Calculated properties

Task: estimate the r2SCAN+rVV10 result for InTlCl2 (Fm-3m).
Answer: incompressibility 31 GPa

Q: What does r2SCAN+rVV10 give for HfZn4S6 (P2/m)?
A: The mean atomic volume is 20.8 Å^3/atom.

Task: estimate the the study of a defect (r2SCAN+rVV10, against HSE06's band edges) result for a H interstitial defect (H_i) in AlCuI4 (I222).
Answer: defect formation energy at mid-gap under the most favorable growth conditions 1.91 eV

Task: estimate the DFT-HSE06 result for calcium chromite (CaCr2O4) (Cmcm).
Answer: net magnetization 0.00 Bohr magnetons per atom

Task: estimate the r2SCAN+U result for MnNi16Si7O32 (P-42m).
Answer: ρ_calc 5.36 g/cm^3 and ΔE vs. competing phases 25 meV per atom

Task: estimate the DFT-r2SCAN result for Rh2CaB2 (Fddd).
Answer: incompressibility 162 GPa

Q: What does DFT-HSE06 give for olivine-type SnMg2Se4?
A: The calculated band gap is 2.35 eV.

Task: estimate the r2SCAN+U result for CoZr4(AsO4)6 (Pc) (remark: the magnetic order is undecided).
Answer: largest site-resolved magnetic moment 2.55 μ_B, Js 0.06 T and energy of the lowest non-ferromagnetic order relative to the ferromagnetic state 0.0 meV per magnetic atom

Task: estimate the optB86b-vdW result for Sn2Ge2Te2SeS (Pmc21).
Answer: calculated band gap 0.32 eV

Task: estimate the DFT-HSE06 result for Lu7HfW11SbO48 (P1).
Answer: calculated Eg (with SOC) 4.95 eV

Q: What does DFT-r2SCAN give for ReW3Zr2(310) surface (P4332)?
A: The surface formation energy is 3.27 J m-2.

Task: estimate the DFT-r2SCAN result for Al2TeS4 (I4/m).
Answer: ρ_calc 3.07 g/cm^3, ΔE vs. competing phases 21 meV per atom and cohesion energy 3.91 eV/atom

Task: estimate the DFT-r2SCAN result for TiBaN2 (P21/c).
Answer: net magnetization 0.00 Bohr magnetons per atom

Task: estimate the DFT-r2SCAN result for Pt3Ir3Ni2 (P4/mmm).
Answer: enthalpy of formation -0.04 eV/atom

Q: What does DFT-r2SCAN give for Ta2Sr2Rb3Cs2O8F3 (C2)?
A: The enthalpy of formation is -2.92 eV/atom.

Task: estimate the r2SCANh result for PbCu5MgCa6P5 (P-62m).
Answer: enthalpy of formation -0.87 eV/atom

Task: estimate the DFT-r2SCAN result for Al4PtPd (P4/mmm).
Answer: enthalpy of formation -0.80 eV/atom

Task: estimate the a learned potential (on structures that it relaxed and DFT didn't) result for orthorhombic LaYO3 (Pnma) (ion: H, by: interstitial, directions: 1).
Answer: lowest barrier to long-range interstitial H migration from a machine-learned interatomic potential 0.42 eV

Task: estimate the DFT-r2SCAN result for In2BaO4(11-1) surface (P21/c).
Answer: surface formation energy 1.06 J m-2

Q: What does DFT-r2SCAN give for the (110) surface of AuCd16Ge8Si8P31 (P1)?
A: The surface formation energy is 0.75 J m-2.

Task: estimate the DFT-r2SCAN result for Ti6Cu2O13 (C2/m).
Answer: enthalpy of formation -2.89 eV/atom

Q: What does r2SCAN+rVV10 give for YSi3 (Cmcm)?
A: The ρ_calc is 3.80 g/cm^3, the cohesion energy is 5.07 eV/atom and the N(EF) is 0.302 per eV per atom.

Task: estimate the DFT-HSE06 result for Zn3MoN4 (Pmn21).
Answer: mean atomic volume 12.2 Å^3/atom
Experimentally, it has a volume of 12.33 Å³/atom (295 K, diffraction).

Q: What does DFT-r2SCAN give for Sn2Pt3Rh7(0001) surface (P-3m1)?
A: The surface formation energy is 0.94 J m-2.